Within HSE06 hybrid DFT, ordered WTe₁.₅Se₀.₅ (R3m) is found to have a theoretical band gap of 1.32 eV.

Within HSE06 hybrid DFT, chalcopyrite MgSiAs2 (I-42d) is found to have a theoretical band gap of 1.80 eV. As measured, MgSiAs2 (I-42d) has a band gap of 1.83 eV.